Computed values

When Ir3Mo (P63/mmc) is measured, the volume is 14.29 Å³/atom (diffraction). According to DFT-PBEsol, Ir3Mo in I4/mmm, no. 139 has a volume of 14.3 Å³/atom.
At the DFT-PBEsol level, Sn3Mg4 in Immm, no. 71 (at a pressure of 0.5 GPa) shows a volume of 22.8 Å³/atom.
According to DFT-r2SCAN, Ir3Co4Rh in P4mm (remark: doubtful) has a volume of 12.6 Å³/atom.
Experiment gives unstrained NiErSb (F-43m) a volume of 20.55 Å³/atom (diffraction). According to DFT-HSE06, half-Heusler NiErSb (-1% (110) biaxial strain) has a volume of 20.4 Å³/atom.